Simulation summary

1. HfZrO4 (space group Pc), -4.5% biaxial strain in the (001) plane: HSE06@PBE calculated bandgap 5.84 eV
2. In3Ru (space group #136), +3% uniaxial strain along [110]: SevenNet-l3i5 (machine-learned potential) energy relative to the unstrained structure 5.378 meV per atom, uniaxial normal stress (compression negative) 2.444 GPa
3. cubic HfSrO3, at 4.5 GPa: MACE-MPA-0 (machine-learned potential) speed of sound (longitudinal, polycrystalline) 6.529 km/s, transverse wave speed cT in a polycrystalline solid 3.715 km/s, Debye temperature (elastic) 512.2 K; vs experiment: HfSrO3 (orthorhombic perovskite, Pnma) at ambient pressure: longitudinal speed of sound = 6118 m/s (ceramic, 298 K, 91% dense, ultrasonic pulse-echo), transverse speed of sound = 3531 m/s (ceramic, 298 K, 91% dense, ultrasonic pulse-echo), Debye temperature = 490 K (ceramic, from elastic constants, 91% dense, ultrasonic pulse-echo)
4. rocksalt CaS: PBE atomic volume 23.4 A^3/atom; vs experiment: volume = 23.03 Å³/atom (diffraction)
5. SrYbMg4Sb4 (space group P2/m): PBEsol+U electron effective mass 0.26 m_0
6. MgN2 (space group I4/mmm): PBEsol D_calc 2.975 g/cm3, average distance from each atom to its closest neighbor 1.550 Å, length of lattice vector a 3.278 Å, c-axis length 5.437 Å, ⟨d⟩ from the Mg site to its 10 NNs 2.339 Å
7. GaInSc2O6 (space group #164), +1.5% uniaxial strain along [0001]: PBE length of lattice vector a 3.394 Å, c-axis length 12.78 Å, D_calc 4.825 g/cm3, average distance from each atom to its closest neighbor 2.095 Å, minimum first-shell distance around In 2.246 Å, longest In–neighbour distance in the first coordination sphere 2.246 Å
8. NbScCa2O6 (space group #123), at 4.5 GPa: HSEsol calculated bandgap 2.56 eV
9. Sn3SrBa2O9 (space group #123): PBE heat of formation -2.17 eV/atom
10. NiCo3Fe4 (space group #65): PBEsol atomic volume 11.1 A^3/atom
11. Ca5As3H (space group #193): LDA (remark: doubtful: the gap is so narrow that the bands may be inverted) electron effective mass 0.94 m_0
12. TlInCo4 (space group #187), at 6 GPa: PBE net magnetization 0.67 μ_B/atom